Ge3Si (P3m1), under uniaxial strain of -2.4% in the [1-100] direction | PBEsol | volume: 22 Å³ per atom
LaHO2 (P2_1/m), ε_biax = -4.5% in the (001) plane, all other strains zero | r2SCAN | avg. NN distance rNN: 1.647 Å | shortest H nearest-neighbour distance: 0.965 Å | longest H–X distance (X = first-shell neighbor): 0.965 Å
Zn3CdS2Se2 (Cmm2), biaxially strained by +1.6% in the (100) plane | PBEsol | calculated band gap Eg: 1.0 eV
Zn3P2O8 (C2/c), under uniaxial strain of +2.4% in the [010] direction | PBE | unit-cell edge length a: 8.276 Å | b-axis lattice constant: 5.799 Å | unit-cell edge length c: 15.42 Å | theoretical density: 3.574 g cm⁻³ | avg. NN distance rNN: 1.638 Å | shortest Zn nearest-neighbour distance: 1.923 Å; vs lab value: Zn3P2O8 (C2/c): a = 8.14, b = 5.63, c = 15.04 Å (on the paper's own axes); unstrained Zn3P2O8 (monoclinic, C2/c): density 3.83 g/cm³
NbBiBa2O6 (Amm2) | SevenNet-0 (machine-learned potential) | lowest optical-branch frequency at the BZ center (negative for an imaginary mode): 45.02 cm-1
SnS2 (Fd-3m), +0.5% biaxial strain in the (001) plane | PBE | theoretical density: 4.113 g cm⁻³ | avg. NN distance rNN: 2.599 Å | shortest S nearest-neighbour distance: 2.599 Å | longest S–X distance (X = first-shell neighbor): 2.608 Å | ε⊥ (normal to the (001) plane): -0.446 %; vs lab value: unstrained SnS2 (hexagonal, P-3m1): density 4.5 g/cm³
LuAlO3 (R32) | PBE | formation energy from the elements: -3.1 eV per atom
CsNi2P6O18 (C2/m) | PBE+U | unit-cell edge length a: 12.85 Å | b-axis lattice constant: 12.91 Å | unit-cell edge length c: 5.141 Å | lattice parameter β (conventional cell): 111.1 °
Pb2GeSiO8 (P3), on the lattice of Sn2GeSiO8 | PBEsol | calculated band gap Eg: 1.3 eV
VHgSbO4 (P4_322) | PBE+U | formation energy from the elements: -1.6 eV per atom
WRuCN (Pmn2_1) | LDA | formation energy from the elements: -0.1 eV per atom
Al3Hf3C5 (P6_3/mmc), ε_biax = +2% in the (0001) plane, all other strains zero | r2SCAN | density of states within about 0.4 eV of the Fermi energy: 0.080 states/eV per atom | strain energy Es: 16.34 meV/atom | ⟨σ∥⟩ (tension positive): 10.53 GPa
niobium(V) oxide (Pbam), biaxially strained by -0.75% in the (001) plane | PBE | strain energy Es: 0.543 meV/atom | ⟨σ∥⟩ (tension positive): -0.576 GPa
Ge3Si11 (R3m), under uniaxial strain of +0.5% in the [0001] direction | PBEsol | volume: 21 Å³ per atom
FeCdSr2O4 (I4/mmm) | LAK (remark: doubtful) | density of states within about 0.2 eV of the Fermi energy: 0.095 states/eV per atom | spin polarization P close to the Fermi level: 32.18 %
ZrHfC2 (P4/mmm), under uniaxial strain of +0.5% in the [001] direction | PBE | density of states within about 0.2 eV of the Fermi energy: 0.140 states/eV per atom | strain energy Es: 0.417 meV/atom | σ (uniaxial, tension positive): 2.158 GPa
alpha-Si3N4 (P31c), +1.5% uniaxial strain along [1-100] | PBEsol | conduction-band effective mass: 0.70 m_0; vs lab value: Si3N4 (amorphous): electron mass 0.5 m_e (film, approximate value)
Al2CoRh (P4/mmm) | r2SCAN | density of states within about 0.2 eV of the Fermi energy: 0.252 states/eV per atom | average Fermi velocity: 4.984 10⁵ m/s | spin polarization P close to the Fermi level: 48.45 % | largest atomic spin magnetic moment: 0.588 μ_B
NbW2S5Se, sheet | PW91 | calculated band gap Eg: 0.0 eV
PbCl2, sheet | HSE06@PBE | ionization energy: 7.9 eV
In2Al2PAs3 (Pm) | LDA | formation energy from the elements: -0.3 eV per atom
Ba2Na2H3F3 (P-4m2) | PBEsol (remark: doubtful) | conduction-band effective mass: 1.07 m_0
MgCd5S6 (Cm) | PET-OMat-S (machine-learned potential) | formation energy from the elements: -0.8 eV per atom
AlSc5N6 (R32) | TPSS | conduction-band effective mass: 0.44 m_0
TiSiC2 (P3m1), under uniaxial strain of -3% in the [0001] direction | PBE | volume: 12 Å³ per atom
MoHfSe3Te (P3m1) | optB88-vdW | formation energy from the elements: -0.7 eV per atom
ScBCO, free-standing 2D crystal | PBEsol (remark: doubtful) | electron affinity χ: 4.2 eV
CuRh (Pmma), under uniaxial strain of +2.4% in the [010] direction | PBE | longest Cu–X distance (X = first-shell neighbor): 2.750 Å
ZnCdTe2 (P3m1), biaxially strained by +3% in the (0001) plane | PBE+SOC | calculated min. direct gap: 0.523 eV
zinc-blende AlP (F-43m), -1.2% biaxial strain in the (110) plane | LDA | volume: 20 Å³ per atom
CrSiTe3, sheet, +3% biaxial strain in its plane | RPBE | ionization energy: 5.2 eV
TiSO5 (Pnma), biaxially strained by +0.8% in the (001) plane | PBEsol (remark: doubtful) | conduction-band effective mass: 1.04 m_0